Computed values

With r²SCAN, we obtain for Co$_3$Ge$_2$Zr (C2/m, No. 12) a mean atomic volume of 14 Å3/atom.
Calculations on O$_8$SnTe$_3$ (Ia$\bar{3}$, No. 206) with HSEsol yield a mean atomic volume of 14 Å3/atom. Measurements on it find a volume of 14.42 Å³/atom (diffraction).